Calculated properties

| formula | space group | case | theory | remark | result | observed |
|---|---|---|---|---|---|---|
| ReTiS3Se | P3m1, trigonal | -3% biaxial strain in (0001), no Poisson relaxation | LDA | - | largest on-site spin moment 0.002 Bohr magnetons | - |
| TiZr2HfN4 | C2/m, monoclinic | +2% [001] uniaxial strain | PBEsol | - | mean density of states in a window of roughly ±0.2 eV centred on EF 0.364 states/eV per atom; energy relative to the unstrained structure 4.808 meV/atom; uniaxial stress σ (positive in tension) 6.990 GPa | - |
| KLaMn2O6 | P4/mmm | no spin | PBEsol | - | mean density of states in a window of roughly ±0.2 eV centred on EF 0.759 states/eV per atom; energy relative to the FM-initialized state 568.2 meV per Mn atom | - |
| NbHfSiGeO8 | Cm, monoclinic | - | vdW-DF | doubtful: it includes the strain energy of another functional's geometry | enthalpy of formation -2.6 eV per atom | - |
| Ca2OCl2 | Cmmm, orthorhombic | - | SevenNet-0+D3(BJ) (machine-learned potential) | without LO-TO splitting | top zone-centre optical mode 453 cm⁻¹ | - |
| ZnMgO2 | R3m, rhombohedral | +1.2% (0001) biaxial strain | r²SCAN+D3(BJ)-ATM | - | volume 12 Å^3/atom | - |
| Ga2Ag2SeS3 | P1, triclinic | - | WC | - | calculated band gap 0.0 eV | - |
| GeHfO4 | Cmmm, orthorhombic | -0.8% [001] uniaxial strain | SevenNet-l3i5 (machine-learned potential) | - | volume 11 Å^3/atom | unstrained GeHfO4 (I41/a): volume = 10.34 Å³/atom (diffraction) |